Calculated properties

Calculations on LiIrSc2 [Fm-3m] with DFT-PBEsol yield a volumetric mass density of 7.110 g/cm³, an avg. NN distance rNN of 2.799 Å, a cell length a of 6.464 Å and a ⟨dNN⟩ (Ir site, 8-fold coordination) of 2.799 Å.
With DFT (LDA), we obtain for Hg3SiTe [Pmmm] a volumetric mass density of 10.49 g/cm³, an avg. NN distance rNN of 2.730 Å, a cell length a of 3.088 Å, a b-axis length of 5.237 Å, a unit cell dimension c of 7.411 Å and a first-shell ⟨d⟩ at the Hg site of 2.873 Å.
With DFT-PBEsol, we obtain for W2CoAl5 [P4/mmm] a volumetric mass density of 8.143 g/cm³, an avg. NN distance rNN of 2.644 Å, a cell length a of 3.740 Å, a unit cell dimension c of 8.187 Å and a ⟨dNN⟩ (Co site, 12-fold coordination) of 2.683 Å.
With DFT-PBEsol, we obtain for IrCoNi2Si4 [Pm] a volumetric mass density of 8.064 g/cm³, an avg. NN distance rNN of 2.293 Å, a cell length a of 5.249 Å, a b-axis length of 3.204 Å, a unit cell dimension c of 5.888 Å and an angle β between the conventional lattice vectors a and c of 90.02 deg.
With DFT-PBEsol, we obtain for NbTaC [R3m] a volumetric mass density of 11.47 g/cm³, an avg. NN distance rNN of 2.166 Å, a cell length a of 3.109 Å, a unit cell dimension c of 14.83 Å and a ⟨dNN⟩ (Nb site, 3-fold coordination) of 2.166 Å.
Experiment gives Si3N4 (cubic spinel, Fd-3m) a density of 3.93 g/cm³ (approximate, high-pressure phase metastable at ambient pressure). Calculations on γ-trisilicon tetranitride [Fd-3m] (-0.8% biaxial strain parallel to (001)) with DFT-PBEsol yield a volumetric mass density of 4.061 g/cm³, an avg. NN distance rNN of 1.797 Å, a shortest center-to-vertex distance in the N coordination polyhedron of 1.769 Å, a largest N–ligand distance in the first coordination shell of 1.885 Å and an out-of-plane strain normal to (001) of 0.573 %.
Experimentally, TiN (Fm-3m) has a density of 5.44 g/cm³ (cubic, theoretical density) and a = 4.235 Å (powder X-ray diffraction). Calculations on delta-titanium(III) nitride with DFT-PBE yield a volumetric mass density of 5.349 g/cm³, an avg. NN distance rNN of 2.126 Å, a cell length a of 4.251 Å and a ⟨dNN⟩ (Ti site, 6-fold coordination) of 2.126 Å.
When Cr2N (P-31m) is measured, the density is 6.51 g/cm³ (hexagonal, theoretical) and a = 4.752, c = 4.429 Å. Calculations on hexagonal chromium heminitride with DFT-PBEsol yield a volumetric mass density of 6.990 g/cm³, an avg. NN distance rNN of 1.901 Å, a cell length a of 4.717 Å, a unit cell dimension c of 4.363 Å and a ⟨dNN⟩ (Cr site, 3-fold coordination) of 1.912 Å.
Calculations on Zn2SSe [R3m] with DFT-PBEsol yield a volumetric mass density of 4.827 g/cm³, an avg. NN distance rNN of 2.350 Å, a cell length a of 3.888 Å, a unit cell dimension c of 19.07 Å and a ⟨dNN⟩ (Zn site, 4-fold coordination) of 2.383 Å.
With DFT-PBEsol, we obtain for NaHgP [P4/nmm] a volumetric mass density of 6.412 g/cm³, an avg. NN distance rNN of 2.785 Å, a cell length a of 4.335 Å, a unit cell dimension c of 7.015 Å and a ⟨dNN⟩ (Hg site, 4-fold coordination) of 2.724 Å.
When C (phase not stated) is measured, the density is 3.51 g/cm³. With DFT-PBEsol, we obtain for 4H diamond (carbon) a volumetric mass density of 3.548 g/cm³, an avg. NN distance rNN of 1.537 Å, a cell length a of 2.506 Å, a unit cell dimension c of 8.267 Å and a ⟨dNN⟩ (C site, 4-fold coordination) of 1.540 Å.
Calculations on InHgB2C2 [P-3m1] with rVV10 yield a volumetric mass density of 7.527 g/cm³, an avg. NN distance rNN of 2.032 Å, a cell length a of 2.829 Å, a unit cell dimension c of 11.49 Å and a ⟨dNN⟩ (In site, 12-fold coordination) of 2.994 Å.
With DFT-PBE, we obtain for CdZn3Se4 [Amm2] a volumetric mass density of 5.185 g/cm³, an avg. NN distance rNN of 2.505 Å, a cell length a of 4.126 Å, a b-axis length of 8.272 Å, a unit cell dimension c of 11.72 Å and a ⟨dNN⟩ (Se site, 4-fold coordination) of 2.534 Å.
With DFT-PBE, we obtain for Ga2Al2PN3 [Amm2] (Ama2 ordering) a volumetric mass density of 4.138 g/cm³, an avg. NN distance rNN of 1.999 Å, a cell length a of 3.357 Å, a b-axis length of 6.714 Å and a unit cell dimension c of 9.487 Å.
Measurements on PbTe (Fm-3m) find a density of 8242 kg/m³ (cubic, 300 K) and a = 6.46 Å (single crystal, 300 K). With DFT-PBEsol, we obtain for rock-salt PbTe [Fm-3m] a volumetric mass density of 8.346 g/cm³, an avg. NN distance rNN of 3.217 Å, a cell length a of 6.435 Å and a ⟨dNN⟩ (Pb site, 6-fold coordination) of 3.217 Å.
With rev-vdW-DF2, we obtain for ZrNbSn2S4Se4 [P3m1] a volumetric mass density of 5.050 g/cm³, an avg. NN distance rNN of 2.627 Å, a cell length a of 3.683 Å, a unit cell dimension c of 24.23 Å and a ⟨dNN⟩ (Nb site, 6-fold coordination) of 2.547 Å.
With DFT-PBEsol, we obtain for InGaP2 [Fdd2] a volumetric mass density of 4.535 g/cm³ and an avg. NN distance rNN of 2.406 Å.
With DFT-PBE, we obtain for Sn2CGe [P3m1] a volumetric mass density of 5.886 g/cm³, an avg. NN distance rNN of 2.349 Å, a cell length a of 3.953 Å, a unit cell dimension c of 6.712 Å and a first-shell ⟨d⟩ at the Sn site of 2.329 Å.
Calculations on wurtzite SiGe [P63mc] with DFT-PBEsol yield a volumetric mass density of 3.947 g/cm³, an avg. NN distance rNN of 2.392 Å, a cell length a of 3.899 Å, a unit cell dimension c of 6.437 Å and a ⟨dNN⟩ (Ge site, 4-fold coordination) of 2.396 Å.
Experiment gives HF (Cmc21) a density of 1.653 g/cm³ (solid, 179.4 K). With rev-vdW-DF2, we obtain for HF (hydrogen fluoride) [Cmc2_1] a volumetric mass density of 1.860 g/cm³.
With PBE+D3(BJ), we obtain for W4S5Se3 [Pm] (Pm chemical order, 40% hetero-pairs) a volumetric mass density of 8.564 g/cm³, an avg. NN distance rNN of 2.439 Å, a cell length a of 5.540 Å, a b-axis length of 3.200 Å, a unit cell dimension c of 12.39 Å and an angle β between the conventional lattice vectors a and c of 90.02 deg.
With DFT-PBEsol, we obtain for Cd3Mg3S5Se [P3m1] a volumetric mass density of 3.710 g/cm³, an avg. NN distance rNN of 2.479 Å, a cell length a of 4.100 Å, a unit cell dimension c of 19.96 Å and a ⟨dNN⟩ (Mg site, 4-fold coordination) of 2.482 Å.
Calculations on Hf3Nb3C4 [P3m1] with DFT-r2SCAN yield a volumetric mass density of 10.05 g/cm³, an avg. NN distance rNN of 2.203 Å, a cell length a of 3.232 Å, a unit cell dimension c of 15.75 Å and a first-shell ⟨d⟩ at the Nb site of 2.222 Å.
As measured, TiAu2 (I4/mmm) has a = 3.419 Å. Calculations on TiAu2 [I4/mmm] with DFT-PBEsol yield a volumetric mass density of 14.89 g/cm³, an avg. NN distance rNN of 2.788 Å, a cell length a of 3.413 Å, a unit cell dimension c of 8.460 Å and a ⟨dNN⟩ (Ti site, 10-fold coordination) of 2.797 Å.
With DFT-PBEsol, we obtain for InGa3O6 [Cm] a volumetric mass density of 5.986 g/cm³, an avg. NN distance rNN of 1.881 Å, a cell length a of 11.46 Å, a b-axis length of 3.175 Å, a unit cell dimension c of 6.749 Å and an angle β between the conventional lattice vectors a and c of 108.5 deg.
Calculations on MgAg4Sb2 [R-3m] with DFT-PBE yield a volumetric mass density of 7.803 g/cm³, an avg. NN distance rNN of 2.927 Å, a cell length a of 4.785 Å, a unit cell dimension c of 22.52 Å and a ⟨dNN⟩ (Mg site, 14-fold coordination) of 3.321 Å.
With DFT-PBE, we obtain for YSc2GaN4 [R-3m] (R-3m chemical order, 20% hetero-pairs) a volumetric mass density of 5.325 g/cm³, an avg. NN distance rNN of 2.262 Å, a cell length a of 3.248 Å and a unit cell dimension c of 62.36 Å.
Calculations on Mo6NiRh [Pm-3] (+2% biaxial strain parallel to (110)) with DFT-PBE yield a volumetric mass density of 9.978 g/cm³, an avg. NN distance rNN of 2.527 Å, a shortest center-to-vertex distance in the Ni coordination polyhedron of 2.743 Å, a largest Ni–ligand distance in the first coordination shell of 2.797 Å and an out-of-plane strain normal to (110) of -1.910 %.
With rev-vdW-DF2, we obtain for GeSb2S4 [R3m] a volumetric mass density of 4.524 g/cm³, an avg. NN distance rNN of 2.663 Å, a cell length a of 3.870 Å, a unit cell dimension c of 37.74 Å and a first-shell ⟨d⟩ at the S site of 2.797 Å.
Calculations on Co3N4 [Fd-3m] with DFT-PBEsol yield a volumetric mass density of 6.500 g/cm³, an avg. NN distance rNN of 1.812 Å, a cell length a of 7.807 Å and a ⟨dNN⟩ (N site, 4-fold coordination) of 1.872 Å.
With DFT-r2SCAN, we obtain for Cs2RbBiF6 [Fm-3m] (+0.8% biaxial strain parallel to (001)) a volumetric mass density of 4.681 g/cm³, an avg. NN distance rNN of 2.542 Å, a shortest center-to-vertex distance in the Cs coordination polyhedron of 3.484 Å, a largest Cs–ligand distance in the first coordination shell of 3.501 Å and an out-of-plane strain normal to (001) of -0.251 %.
With DFT-PBEsol, we obtain for CuMn4FeS8 [F-43m] a volumetric mass density of 4.646 g/cm³, an avg. NN distance rNN of 2.203 Å, a cell length a of 9.478 Å and a ⟨dNN⟩ (Mn site, 6-fold coordination) of 2.309 Å.